Simulation summary

## NbWMo2S8 (space group Pmm2, No. 25)
GFN1-xTB (tight binding) results
density of states within about 0.4 eV of the Fermi level: 0.368 states/eV per atom

## hcp elemental cadmium
DFT-PBEsol results
volume: 20.9 Å³/atom
measured: volume = 21.59 Å³/atom (diffraction)

## CoNiSi4 (space group P4/mmm, No. 123), Ga_Co defect, 1 of 4 replaced
AM05 results
remark: doubtful: it includes the strain energy of another functional's geometry
substitution energy: 3.89 eV

## GaNbC2 (space group P63mc, No. 186), (10-10)-oriented surface, 11.9 Å thin film
DFT-PBE results
mean distance to the nearest neighbour: 1.993 Å
distance between the film's outermost nuclei: 11.06 Å
shortest distance between two atoms: 1.852 Å